DFT results

compound; symmetry; case; functional; remark; result; experiment
intermetallic CrSn₂; I4/mmm, No. 139; -; PET-OMat-S (machine-learned potential); -; volume 19.1 A^3/atom; CrSn2 (Fddd): volume 19.60 Å³/atom (diffraction)
intermetallic CaZn₂Sn; Fm3̄m, No. 225; -; GGA-PBEsol; -; formation energy per atom -0.23 eV/atom; -
intermetallic Mn₂Fe₄Al₃In₃; I4/mmm, No. 139; -; MACE-MPA-0 (machine-learned potential); doubtful: it relaxed to a cell whose proportions differ from the given one's by over 8%; volume 14.7 A^3/atom; -
SnSi₆C₇; R3m, No. 160; -; PET-OMAD-S (machine-learned potential); without LO-TO splitting; highest phonon wavenumber at q = 0 (without LO–TO splitting) 899 1/cm; -
intermetallic Sr₂Zn₃HgAl₄; Amm2, No. 38; -; SCAN; -; density of states within about 0.4 eV of the Fermi energy 0.345 states/eV per atom; -
LaTi2SnC; P4/mmm; -; r²SCAN; -; frequency of the lowest Γ-point optical mode (negative values denote imaginary frequencies) -76.82 1/cm; -
NaBaAgSnTe3S; P1; -; r²SCAN; doubtful: the cell and its end members may not have kept one structure; NaBaAgSnS₄–NaBaAgSnTe₄ mixing energy (I4̄ endmembers as reference) 14.57 meV atom⁻¹; -
GeSi₉; R3m, No. 160; -; GFN1-xTB (tight binding); -; calculated band gap Eg 0.51 eV; -
Zn₄S₂SeTe; P3m1, No. 156; -; HSE; -; formation energy per atom -0.79 eV/atom; -
intermetallic Sr₂MgZn; P4mm, No. 99; -; PET-OMAD-S (machine-learned potential); -; "Voigt–Reuss–Hill shear modulus 12.93 GPa; Young's modulus E in the Hill approximation 32.02 GPa; elastic stiffness c11 38.74 GPa; elastic stiffness c12 7.40 GPa; elastic stiffness c13 14.61 GPa; elastic stiffness c33 33.18 GPa"; -
In2GaNSb2; P3m1; -; r²SCAN; doubtful: the average over energy may be far from the value at the Fermi level itself, and can even change the other way; density of states within about 0.2 eV of the Fermi energy 0.178 states/eV per atom; -
potassium thallium lead chloride (KTlPb₂Cl₆); R3, No. 146; (101̄0) biaxial strain, ε = +1%; DD-RSH-CAM; -; calculated band gap Eg 4.92 eV; -
Ti5Ru4Al; P4/mmm; -; HSE; -; density of states within about 0.2 eV of the Fermi energy 0.396 states/eV per atom; -
barium calcium strontium fluoride (Ba₂CaSr₃F₆); C2/m, No. 12; -; GGA-PBEsol; -; volume 25.4 A^3/atom; -
lanthanum nitride (LaN); Fddd, No. 70; keeping the LaO lattice; optPBE-vdW; -; calculated band gap Eg 0.00 eV; -
Cs2TeO4; I4/mmm; -; PET-OMat-S (machine-learned potential); -; frequency of the lowest Γ-point optical mode (negative values denote imaginary frequencies) 75.74 1/cm; -
NiPTe; P3m1, No. 156; -; rVV10; -; volume 19.5 A^3/atom; -
intermetallic Ti₃Ir₂CoAl₃; P6̄2m, No. 189; -; DFT-LDA; -; formation energy per atom -0.80 eV/atom; -
sodium lutetium bismuth oxide (NaLuBi₂O₆); R3, No. 146; -; r²SCAN+D3(BJ)-ATM; without LO-TO splitting; highest phonon wavenumber at q = 0 (without LO–TO splitting) 555 1/cm; -
SnSi2; I-4m2; at 4 GPa; mBJ; -; calculated band gap Eg 0.75 eV; -
PbGe₃Si₈; P3m1, No. 156; -; DFT-LDA; -; formation energy per atom 0.11 eV/atom; -
Ge₄P₅N₃; R3, No. 146; -; SCAN+rVV10; -; density of states within about 0.4 eV of the Fermi energy 0.177 states/eV per atom; -
zirconium nickel boride (ZrNi₃B); Pm3̄m, No. 221; -; r²SCAN; -; formation energy per atom -0.31 eV/atom; -
MgBeGe₂P₄; I4̄, No. 82; (110)-plane biaxial strain: +2%, cell clamped out of plane; r²SCAN; without LO-TO splitting; highest phonon wavenumber at q = 0 (without LO–TO splitting) 489 1/cm; -
intermetallic AgZr₂Al; P4/mmm, No. 123; -; GGA-PBEsol; -; "density of states within about 0.2 eV of the Fermi energy 0.784 states/eV per atom; ⟨vF⟩ 3.694 10⁵ m/s; Voigt–Reuss–Hill shear modulus 50.06 GPa; Young's modulus E in the Hill approximation 131.0 GPa; elastic stiffness c11 149.9 GPa; elastic stiffness c12 88.09 GPa"; -
CdB₂SiO₆; R3̄, No. 148; -; mBJ; -; calculated band gap Eg 6.45 eV; -
AgZnVS₃O; P1, No. 1; -; r²SCAN; doubtful: this method may have relaxed the cell to another structure than the given one; volume 21.0 A^3/atom; -
intermetallic Al₂Sc₂Zr; I4/mmm, No. 139; -; r²SCAN+SOC; -; volume 20.5 A^3/atom; -
intermetallic Mo₂CrMn₃; R3̄m, No. 166; (0001) biaxial strain, ε = -0.5%; HSE; -; calculated band gap Eg 0.00 eV; -
MoAlGe; P3212; -; r²SCAN+rVV10; -; volume 14.9 A^3/atom; -
monoclinic tungsten diphosphide; -; applied [100]–[010] shear of +1.8%; GGA-PBEsol; -; calculated band gap Eg 0.00 eV; unstrained WP2 (Cmc21): band gap 0 eV (a metal, no gap)
Rb₂TiBr₄I₂; C2/m, No. 12; -; r²SCAN; doubtful; me* 2.06 m_0; -